At the hybrid DFT (HSE06) level, V2BaF12 (space group R-3m, rhombohedral) shows a volume of 16 Å³/atom. According to DFT (r2SCAN), RuCoBaO5 (space group P4_2/mmc, tetragonal) has a volume of 15 Å³/atom. At the DFT (r2SCAN) level, TiGaN2 (space group P3m1, trigonal) shows a volume of 11 Å³/atom. According to DFT (r2SCAN), ZnSr2N2 (space group I4/mmm, tetragonal) has a volume of 19 Å³/atom. In experiments on it, the volume is 19.24 Å³/atom (diffraction).